Calculations on W3MoS8 (Imm2) with DFT-PBE (remark: doubtful) yield an average electron effective mass of 0.56 mₑ.
Calculations on TiMnIn₂Te₄ (#121) with revPBE yield a magnetic moment per atom of 0.00 μ_B/atom.
With DFT-PBEsol, we obtain for Ni3Cu3Al2 (R-3m) (remark: doubtful: it includes the strain energy of another functional's geometry) an E_f of -0.29 eV/atom.
Calculations on MoReO₆ (#65) with PET-MAD-S 1.6 (machine-learned potential) (remark: without LO-TO splitting) yield an ω_max(Γ) of 922 cm⁻¹.
With WC, we obtain for AgSnF6 (P-1) (remark: doubtful: it relaxed to a cell whose proportions differ from the given one's by over 8%) an atomic volume of 13.9 Å³ per atom. In the lab, it shows a volume of 14.73 Å³/atom (diffraction).
With SevenNet-0 (machine-learned potential), we obtain for MgTaO3 (Pm-3m) an atomic volume of 12.8 Å³ per atom.
Calculations on NiPtPdMn (#47) (under 4 GPa pressure) with DFT (LDA) yield a N(E_F) of 1.002 states/eV per atom, an average v_F of 2.994 10⁵ m/s, a spin polarization P close to the Fermi level of 4.15 % and a maximum atom-resolved spin moment of 3.450 μB.
With PBE0@PBE, we obtain for ordered Cd₀.₇₅Zn₀.₂₅S₀.₂₅Se₀.₇₅ (#6) (+0.8% biaxial strain parallel to (001)) a calculated energy band gap of 2.17 eV.
Calculations on ordered PbZr₀.₅Hf₀.₅O₃ (#123) with DFT-PBE (remark: without LO-TO splitting) yield an ω_max(Γ) of 776 cm⁻¹.
With PBE+D3(BJ), we obtain for zinc silicon nitride (#187) an E_f of 0.37 eV/atom.
With MACE-MPA-0 (machine-learned potential), we obtain for ordered YSc₀.₅In₀.₅N₂ (#160) (under 16 GPa pressure) an atomic volume of 12.5 Å³ per atom.
With HSE06@PBE, we obtain for ditantalum pentoxide (#55) a calculated energy band gap of 4.82 eV. Experiment gives Ta2O5 (Amm2) a band gap of 4.0 eV (powder, diffuse reflectance).
With PBE+D3(BJ), we obtain for ordered In₀.₅Al₀.₅N (#156) (uniaxial strain ∥ [0001]: +3%, transverse dimensions constant) a hole conductivity effective mass (directional harmonic mean) of 0.299 mₑ, a strain-induced change in total energy of 10.81 meV/atom and a uniaxial stress (+ tensile, − compressive) of 8.967 GPa.
With DFT (LDA), we obtain for ScNO₄ (#141) (remark: without LO-TO splitting) an ω_max(Γ) of 940 cm⁻¹.
Calculations on rocksalt calcium monotelluride (uniaxial strain ∥ [001]: +2%, transverse dimensions constant) with DFT-PBEsol yield a strain-induced change in total energy of 3.248 meV/atom and a uniaxial stress (+ tensile, − compressive) of 1.654 GPa.
Calculations on wurtzite aluminium arsenide (#186) (-1.5% biaxial strain parallel to (0001)) with DFT-PBE yield a calculated lowest direct band-gap energy E_dir of 2.012 eV. When unstrained AlAs (zincblende, F-43m) is measured, the smallest direct gap is 2.95 eV (300 K).
Calculations on bismuth oxytelluride (#139) with CHGNet 0.3.0 (machine-learned potential) yield a G_H of 7.82 GPa, a Young's modulus (Voigt–Reuss–Hill average) of 22.64 GPa, a C11 of 100.3 GPa, a C12 of 71.04 GPa, a C13 of 54.04 GPa and a C33 of 86.33 GPa.
With PBE+D3(BJ), we obtain for MoZrS₄ (#187) a unit cell dimension a of 3.337 angstrom, a unit cell dimension c of 12.03 angstrom, a calculated density of 4.513 g/cm3, a mean nearest-neighbour distance of 2.485 angstrom, a shortest Zr nearest-neighbour distance of 2.524 angstrom and a longest Zr bond length in the first coordination shell of 2.524 angstrom.
With DFT-r2SCAN, we obtain for PtCs₂Br₃F₃ (#42) (in the Cs₂PtCl₃F₃ lattice) a calculated energy band gap of 1.48 eV.
Calculations on MnK₂S₂ (#72) with DFT-r2SCAN (remark: not the ground state) yield a maximum atom-resolved spin moment of 4.205 μB. In the lab, it shows an ordered moment of 2.279 μB (orthorhombic MnK2S2 type, single crystal, for Mn, 4 K, single-crystal neutron diffraction).
With DFT-PBEsol, we obtain for ZnTi₆Sb (#187) (under 7.5 GPa pressure) a density of states N(E) averaged over approximately E_F ± 0.2 eV of 0.827 states/eV per atom.
Calculations on a sheet of ReWS₄ (uniaxial ε = -1% along the shortest lattice translation) with DFT-r2SCAN yield a density of states N(E) averaged over approximately E_F ± 0.2 eV of 0.555 states/eV per atom, a strain-induced change in total energy of -0.098 meV/atom and an in-plane uniaxial stress (+ tensile, − compressive) of -0.091 N/m.
Calculations on Al₄AsN₃ (#215) with DFT-PBEsol yield an atomic volume of 13.0 Å³ per atom.
Calculations on aluminum(III) oxide (#160) (uniaxial strain ε = -1.5% along [11-20]) with PET-MAD-S 1.6 (machine-learned potential) yield an atomic volume of 9.0 Å³ per atom. Experimentally, unstrained Al2O3 (R-3c) has a volume of 8.48 Å³/atom (diffraction).